DFT results

| compound | symmetry | case | theory | result | expt. |
|---|---|---|---|---|---|
| Ir2GeSi | Pmn21 | -3% uniaxial strain along [100] | PBEsol | V/N 14.6 Å3/atom | - |
| monoclinic ZnCd3S4 | Cm | uniaxial strain ∥ [001]: +3%, transverse dimensions constant | PBEsol | computed electronic band gap 1.09 eV | - |
| gray selenium (Se) | - | - | PBE+D3(BJ) | computed E_g (direct) 0.510 eV | smallest direct gap 1.95 eV (at an unstated temperature) |
| tetragonal TiZnGa2 | P4/mmm | - | PBE | lattice parameter along the a axis 3.971 Å; unit cell dimension c 3.887 Å; calculated density 6.844 g/cm3; average nearest-neighbor distance ⟨d_NN⟩ 2.779 Å; min. Ti–1NN distance 2.779 Å; d_max from Ti to its first coordination shell 2.808 Å | - |